| Crystal | Symmetry | System | experiment | Theory | Remark | Result |
|---|---|---|---|---|---|---|
| Al (aluminum) | Fm-3m | - | volume = 16.60 Å³/atom (diffraction) | DFT-PBE | - | atomic volume 16 Å³/atom |
| LuNbP2I2 | Pm | +1.5% biaxial strain in the (100) plane | - | PBE+D3(BJ) | - | atomic volume 27 Å³/atom |
| GeBi2Te4 | - | 2D form, +0.5% in-plane uniaxial strain perpendicular to the shortest lattice vector | - | DFT-PBE | - | energy difference ΔE with respect to the unstrained lattice 0.099 meV per atom; uniaxial stress as force per unit width (positive for tension) 0.346 N/m |
| AuCu3Sn4 | C2/m | (001) in-plane biaxial strain of -0.75% | - | DFT-PBEsol | doubtful | ε_zz (z normal to the (001) plane) 0.698 % |
| ordered PbS0.75Se0.25 | P2/c | - | - | SevenNet-l3i5 (machine-learned potential) | - | isotropic shear modulus μ (Hill approximation) 23.53 GPa; Young's modulus (Voigt–Reuss–Hill average) 61.11 GPa; max. Γ phonon freq. (computed cell) 204.5 cm-1; relative energy E_rel (reference: I4/mmm ordering) -1.880 meV per atom; Hill-averaged Poisson ratio 0.298; polycrystalline P-wave velocity 3.308 km s⁻¹ |
| KFeHf2O6 | Pmmm | - | - | DFT-PBEsol | - | net spin moment 0.4 μB/atom |
| Al3SbAs2 | P3m1 | - | - | DFT (LDA) | - | calculated VBM–CBM gap 0.8 eV |
| CrOsO6 | P4/mbm | (001) in-plane biaxial strain of +0.5% | - | DFT-r2SCAN | - | atomic volume 12 Å³/atom |
| HfSeTe | P3m1 | uniaxial strain ∥ [1-100]: +1.5% | - | DFT-PBE | - | density of states within about 0.2 eV of the Fermi energy 0.182 states/eV per atom; avg. Fermi velocity v_F 3.882 10⁵ m/s |
| In2AlN2As | P3m1 | - | - | DFT-PBEsol | - | density 5.847 g/cm³; mean nearest-neighbour (NN) spacing 2.124 Å; lattice parameter a 3.220 Å; lattice parameter c 11.37 Å; mean distance between the nitrogen site and the 4 closest atoms 2.053 Å |
| AgCuIn | I4mm | uniaxial strain ∥ [001]: +1% | - | DFT-PBEsol | - | density of states within about 0.2 eV of the Fermi energy 0.253 states/eV per atom; avg. Fermi velocity v_F 11.75 10⁵ m/s; energy difference ΔE with respect to the unstrained lattice 0.362 meV per atom; uniaxial stress σ (positive in tension) 0.410 GPa |
| Au9Ag2PdIn3 | P3m1 | - | - | DFT-PBE | - | density 12.85 g/cm³; mean nearest-neighbour (NN) spacing 2.770 Å; lattice parameter a 4.609 Å; lattice parameter c 17.14 Å; mean distance between the palladium site and the 11 closest atoms 2.992 Å |
| rock salt lanthanum antimonide | Fm-3m | (001) in-plane biaxial strain of +1% | - | DFT-PBE | - | energy difference ΔE with respect to the unstrained lattice 2.789 meV per atom; average in-plane stress (σ_xx + σ_yy)/2 (tensile > 0) 1.288 GPa |
| RuCoSnAl | P4mm | (001) in-plane biaxial strain of +2% | - | DFT-PBE | - | lattice parameter a 3.162 Å; lattice parameter c 5.920 Å; density 8.575 g/cm³; mean nearest-neighbour (NN) spacing 2.653 Å; shortest center-to-vertex distance in the Ru coordination polyhedron 2.641 Å; d_max from Ru to its first coordination shell 3.162 Å |
| AlB2 (aluminum diboride) | P6/mmm | (10-10) in-plane biaxial strain of +0.75% | - | PET-OMAD-S (machine-learned potential) | - | atomic volume 9 Å³/atom |
| ZrMoS4 | P-6m2 | +1.6% uniaxial strain along [0001], other dimensions held | - | PW91 | - | calculated VBM–CBM gap 0.0 eV |
| LaMnZn2 | P4/mmm | (001) in-plane biaxial strain of -2.25% | - | DFT-PBEsol | - | density of states within about 0.2 eV of the Fermi energy 0.739 states/eV per atom; avg. Fermi velocity v_F 3.949 10⁵ m/s; spin polarization P close to the Fermi level -7.02 %; maximum local spin moment 3.298 μB; energy difference ΔE with respect to the unstrained lattice 4.150 meV per atom; average in-plane stress (σ_xx + σ_yy)/2 (tensile > 0) -1.628 GPa |
| NaCrO2 (sodium chromite) | C2/m | uniaxial strain ∥ [001]: +3% | - | DFT-HSE06 | - | maximum local spin moment 2.876 μB |
| wurtzite indium arsenide | P6_3mc | - | InAs (F-43m): volume = 27.79 Å³/atom (diffraction) | DFT-PBE | - | atomic volume 29 Å³/atom |
| Cs2NaAuCl6 | I4/mmm | - | - | MACE-MPA-0+D3(BJ) (machine-learned potential) | - | ΔH_f -1.5 eV atom⁻¹ |
| Re2VS4Se2 | - | 2D form | - | DFT-r2SCAN | doubtful: it includes the strain energy of another functional's geometry | ΔH_f -0.6 eV atom⁻¹ |
| beta-tin nitride | - | - | - | SevenNet-l3i5 (machine-learned potential) | - | ΔH_f 0.3 eV atom⁻¹ |
| InNbO4 | P-4m2 | at 2 GPa | - | DFT-PBEsol | - | volume change -1.126 % |
| fcc iridium | Fm-3m | - | volume = 14.15 Å³/atom (diffraction) | DFT-PBE | - | atomic volume 15 Å³/atom |
| Cd5Be2S7 | R3m | - | - | PET-OMat-S (machine-learned potential) | - | atomic volume 23 Å³/atom |
| W4Se3Te5 | Pm | - | - | DFT (LDA) | - | density of states within about 0.4 eV of the Fermi energy 0.269 states/eV per atom |
| ordered Sn0.5Ge0.5O2 | P2_1/c | (001) in-plane biaxial strain of +3% | - | DFT-PBE | doubtful | energy difference ΔE with respect to the unstrained lattice 15.69 meV per atom |
| W3Se5S | - | 2D form | - | DFT-PBE | doubtful | ionisation energy 5.1 eV |
| CdGa2S4 (cadmium thiogallate) | I-4 | keeping the CdAl2S4 lattice | unstrained CdGa2S4 (thiogallate, I-4): smallest direct gap = 3.25 eV (300 K, forbidden transition, optical) | DFT (LDA) | - | calculated direct gap E_g,dir 2.165 eV |
| Ti2SiO6 | C2 | - | - | rigid-ion Morse (force field) | - | atomic volume 17 Å³/atom |
| Cu2SSe | P3m1 | - | - | DFT-PBEsol | - | density of states within about 0.4 eV of the Fermi energy 0.325 states/eV per atom |
| ordered HfSn0.5Si0.25Ge0.25O4 | P-4m2 | uniaxial strain ∥ [110]: +1.6% | - | DFT-r2SCAN | - | atomic volume 12 Å³/atom |